[DFT (LDA)] TiSn2NbTe8 [P3m1]: atomic volume = 27.2 Å^3/atom
[DFT-HSE06] La4Ni3O10Pd [#2]: atomic volume = 13.1 Å^3/atom
[HSE06+D3] CS2 [#205]: atomic volume = 30.7 Å^3/atom
[rev-vdW-DF2] GaIn3Se3Te [#160]: atomic volume = 30.0 Å^3/atom
[DFT-PBEsol] CaSbSr [#139]: atomic volume = 33.4 Å^3/atom
[DFT-HSE06] NaSbTe2 [#15]: atomic volume = 33.3 Å^3/atom
[DFT-PBEsol] O6V2W [#5] (remark: not the ground state): atomic volume = 20.0 Å^3/atom; vs observed: O6V2W (P42/mnm): volume 10.55 Å³/atom (diffraction)
[r2SCAN+D3(BJ)] C2H6Zn [P21/c]: atomic volume = 9.3 Å^3/atom
[DFT-HSE06] KLiMnO2 [#12], spins ferromagnetic: atomic volume = 13.7 Å^3/atom
[MACE-MPA-0 (machine-learned potential)] Co4Ge4Pt [#139]: atomic volume = 13.4 Å^3/atom
[DFT-r2SCAN] BaGe2 [P-3m1]: atomic volume = 27.9 Å^3/atom; vs observed: BaGe2 (I41/amd): volume 27.93 Å³/atom (diffraction)
[PET-OMat-S (machine-learned potential)] NiPt5Rh4 [#156]: atomic volume = 14.7 Å^3/atom
[DFT-r2SCAN] Cl5Rb2SbSe [#107]: atomic volume = 30.3 Å^3/atom
[DFT (LDA)] PtReSe2Te2 [#164] (remark: doubtful): atomic volume = 21.4 Å^3/atom
[rVV10] Mo3S2Se2Te2 [#8], at 4.5 GPa: atomic volume = 20.3 Å^3/atom
[DFT-PBEsol] Ru4Sc3Zr [#12]: atomic volume = 16.1 Å^3/atom
[PET-OMat-S (machine-learned potential)] MoNi3Si5 [#156]: atomic volume = 13.7 Å^3/atom
[PET-OMat-S (machine-learned potential)] Fe3Nb2 [#139]: atomic volume = 14.0 Å^3/atom
[r2SCAN+D3(BJ)] ZrTeS4 [P2/m]: atomic volume = 23.7 Å^3/atom
[TPSS] B2 MoW, +1% biaxial strain in the (001) plane: atomic volume = 15.9 Å^3/atom
[DFT-r2SCAN] O3Sr [#113]: atomic volume = 12.5 Å^3/atom
[DFT (LDA)] MnFe2MgN [P4/mmm], -1% biaxial strain in the (001) plane (remark: doubtful): atomic volume = 10.0 Å^3/atom
[DFT-r2SCAN] Cl6GaY [#148]: atomic volume = 24.4 Å^3/atom
[DFT (LDA)] PdRu [P-3m1]: atomic volume = 13.7 Å^3/atom